Computed values

| formula | space group | system | functional | result | measured |
|---|---|---|---|---|---|
| Cd4Zn3Se7 | R3m | - | GGA-PBEsol | hole effective mass mh* harmonically averaged over directions 0.198 m_e; arithmetic mean of the Voigt and Reuss shear moduli 19.18 GPa; aggregate Young's modulus Y (VRH) 51.64 GPa; elastic stiffness constant C11 83.98 GPa; elastic stiffness constant C12 40.82 GPa | - |
| Mg2NBr | R-3m | - | PET-OMat-S+D3(BJ) (machine-learned potential) | arithmetic mean of the Voigt and Reuss shear moduli 56.67 GPa; aggregate Young's modulus Y (VRH) 138.6 GPa; elastic stiffness constant C11 211.9 GPa; elastic stiffness constant C12 43.52 GPa; elastic stiffness constant C13 24.84 GPa; elastic stiffness constant C33 153.6 GPa | - |
| cubic Cu2O | Pn-3m | at 2 gigapascals | HISS | calculated VBM–CBM gap 2.84 eV | Cu2O (Pn-3m) at ambient pressure: band gap 2.16 eV |
| tetragonal BaSiN2 | I-42d | - | r²SCAN | lattice parameter a 5.526 angstrom; c-axis lattice parameter 7.564 angstrom; density ρ 5.563 g cm⁻³; mean distance to the closest neighbouring atom 2.014 angstrom; minimum distance from Ba to its nearest neighbors 2.822 angstrom; first-shell Ba bond distance (max.) 2.822 angstrom | - |
| cubic NaLi3TiS4 | P-43m | - | HSE | calculated lowest direct band-gap energy E_dir 4.002 eV | - |
| orthorhombic perovskite MgGeO3 | - | - | SOGGA | calculated lowest direct band-gap energy E_dir 3.263 eV | MgGeO3 (Pbca): optical gap 5.68 eV (polycrystal, 295 K, diffuse reflectance) |
| orthorhombic CdHg2ZnSTe3 | Amm2 | - | HISS | mean atomic volume 30.6 Å³/atom | - |
| AlRh6Si4 | P-6m2 | - | r2SCAN+SOC | mean atomic volume 13.9 Å³/atom | - |